Simulation summary

With DFT-r2SCAN, we obtain for the tantalum iridium indium antimonide Ta2Ir2InSb (I-42d) (remark: without LO-TO splitting) a highest zone-center phonon frequency of 214 cm-1. With DFT-r2SCAN, we obtain for CaB12H12 (calcium dodecahydro-closo-dodecaborate) (C2/c) (remark: without LO-TO splitting) a highest zone-center phonon frequency of 2649 cm-1. Calculations on the lithium niobium oxide Li4NbO4 (I4/m) with DFT-r2SCAN (remark: has imaginary modes; without LO-TO splitting) yield a highest zone-center phonon frequency of 752 cm-1. With DFT-r2SCAN, we obtain for the protactinium manganese hydride PaMnH6 (R-3m) (remark: has imaginary modes; without LO-TO splitting) a highest zone-center phonon frequency of 1926 cm-1. Calculations on GeSi (C2/m) with DFT-r2SCAN (remark: without LO-TO splitting) yield a highest zone-center phonon frequency of 495 cm-1. When Si0.5Ge0.5 (diamond-type random alloy, Fd-3m) is measured, the highest zone-centre phonon is 490 cm⁻¹ (film, 300 K, Raman scattering). With r²SCAN+U, we obtain for AgFeO7P2 (P2_1/c) (remark: without LO-TO splitting) a highest zone-center phonon frequency of 1231 cm-1. Calculations on In4Ti3Br12 (Cm) with r²SCAN+U+rVV10 (remark: has imaginary modes; without LO-TO splitting) yield a highest zone-center phonon frequency of 288 cm-1. Calculations on SrBi2PtO6 (R3) with DFT-r2SCAN (remark: has imaginary modes; without LO-TO splitting) yield a highest zone-center phonon frequency of 641 cm-1. With r²SCAN+U, we obtain for BaTaV2O8 (P1) (remark: without LO-TO splitting) a highest zone-center phonon frequency of 972 cm-1. Calculations on IK3O5 (P4/nmm) with DFT-r2SCAN (remark: has imaginary modes; without LO-TO splitting) yield a highest zone-center phonon frequency of 816 cm-1. Calculations on the strontium lanthanum silver sulfide SrLaAgS3 (P2_1/m) with r²SCAN+rVV10 (remark: without LO-TO splitting) yield a highest zone-center phonon frequency of 299 cm-1. With r²SCAN+rVV10, we obtain for V4SiTe4 (Pbam) (remark: without LO-TO splitting) a highest zone-center phonon frequency of 650 cm-1. Calculations on Li5AlO4 (pentalithium aluminate) (Pmmn) with DFT-r2SCAN (remark: without LO-TO splitting) yield a highest zone-center phonon frequency of 769 cm-1. Calculations on Ba2F2O2 (C2/m) with DFT-r2SCAN (remark: without LO-TO splitting) yield a highest zone-center phonon frequency of 881 cm-1. With r²SCAN+rVV10, we obtain for Ag2STe3Y2 (Cm) (remark: without LO-TO splitting) a highest zone-center phonon frequency of 268 cm-1. Calculations on the strontium lutetium oxide Sr3Lu4O9 (R32) with DFT-r2SCAN (remark: has imaginary modes; without LO-TO splitting) yield a highest zone-center phonon frequency of 680 cm-1. Calculations on the zinc ruthenium oxide ZnRu2O6 (P321) with DFT-r2SCAN (remark: without LO-TO splitting) yield a highest zone-center phonon frequency of 712 cm-1. With DFT-r2SCAN, we obtain for CsCl-type magnesium oxide (remark: without LO-TO splitting) a highest zone-center phonon frequency of 120 cm-1. Experiment gives MgO (rocksalt, Fm-3m) a highest zone-centre phonon of 396 cm⁻¹ (single crystal, 300 K, infrared spectroscopic ellipsometry). With DFT-r2SCAN, we obtain for Fe2Al9 (P21/c) (remark: without LO-TO splitting) a highest zone-center phonon frequency of 451 cm-1. With r²SCAN+U, we obtain for TiVO4 (P21/c) (remark: has imaginary modes; without LO-TO splitting) a highest zone-center phonon frequency of 812 cm-1. Calculations on PtSc6O12 (R-3) with DFT-r2SCAN (remark: without LO-TO splitting) yield a highest zone-center phonon frequency of 689 cm-1. With DFT-r2SCAN, we obtain for the Pt-Al compound Pt5Al3 (Pbam) (remark: without LO-TO splitting) a highest zone-center phonon frequency of 360 cm-1. With DFT-r2SCAN, we obtain for ThPdIn (P-62m) (remark: without LO-TO splitting) a highest zone-center phonon frequency of 176 cm-1. Calculations on HoKO12P4 (C2/c) with DFT-r2SCAN (remark: without LO-TO splitting) yield a highest zone-center phonon frequency of 1358 cm-1. Calculations on weissbergite (TlSbS2) (P-1) with r²SCAN+rVV10 (remark: without LO-TO splitting) yield a highest zone-center phonon frequency of 336 cm-1. With DFT-r2SCAN, we obtain for MgO4Te (Cmmm) (remark: without LO-TO splitting) a highest zone-center phonon frequency of 789 cm-1. With r²SCAN+rVV10, we obtain for B3 magnesium selenide (remark: without LO-TO splitting) a highest zone-center phonon frequency of 277 cm-1. Calculations on pyrochlore bismuth iridate with DFT-r2SCAN (remark: has imaginary modes; without LO-TO splitting) yield a highest zone-center phonon frequency of 654 cm-1. With r²SCAN+U, we obtain for B2Ba2FeO6 (P-1) (remark: without LO-TO splitting) a highest zone-center phonon frequency of 1233 cm-1. Calculations on Mn2FeSbO6 (P21/c) with r²SCAN+U (remark: without LO-TO splitting) yield a highest zone-center phonon frequency of 707 cm-1. Calculations on Cs2S3 (Cmc21) with r²SCAN+rVV10 (remark: without LO-TO splitting) yield a highest zone-center phonon frequency of 465 cm-1. Calculations on Zr2Si (dizirconium silicide) (I4/mcm) with DFT-r2SCAN (remark: without LO-TO splitting) yield a highest zone-center phonon frequency of 339 cm-1.